| crystal | space group | case | observed | theory | cell volume per atom [Å³/atom] |
|---|---|---|---|---|---|
| GaNi6Mg | P4/mmm | - | - | HSE | 11.6 |
| AuIrTi4 | P4/mmm | - | - | SevenNet-0 (machine-learned potential) | 16.3 |
| moganite (SiO2) | C2/c | +3% uniaxial strain along [100] | unstrained SiO2 (C2/c): volume 12.67 Å³/atom (298 K, diffraction) | SevenNet-0 (machine-learned potential) | 14.2 |
| Zn2RuZr3 | P4/mmm | - | - | GGA-PBEsol | 17.5 |
| Hf3SSe3Te2 | Cm | - | - | r2SCAN+D3(BJ) | 26.7 |
| PtZnLa2O6 | R-3 | - | - | TM | 12.5 |
| ordered In0.8Al0.1Ga0.1As | Cm | - | - | GGA-PBEsol | 27.1 |
| AuAsSe | P21/m | under 4.5 GPa pressure | - | r²SCAN | 19.6 |